Simulation summary

- La3YO6 [Pm], -1.5% biaxial strain in the (001) plane: PBEsol (remark: doubtful) direction-averaged hole mass m$_{h}$ (harmonic mean) 1.454 m_0
- CuAlPBr, sheet, +0.5% biaxial strain in its plane: PBE (remark: doubtful) E$_{vac}$ − E$_{F}$ 4.47 eV
- rutile GeO$_{2}$, starting from the rutile prototype: PBE (remark: doubtful) static relative permittivity 15.3 [measured: static permittivity = 14.5 (single crystal, in the basal plane, infrared reflectance)]
- AlMnNi$_{6}$ [P4/mmm]: PBE crystal density 7.956 g/cc, mean nearest-neighbour distance 2.517 Å, cell parameter a 3.574 Å, unit-cell edge length c 7.094 Å, mean Mn-site bond distance (CN = 12) 2.520 Å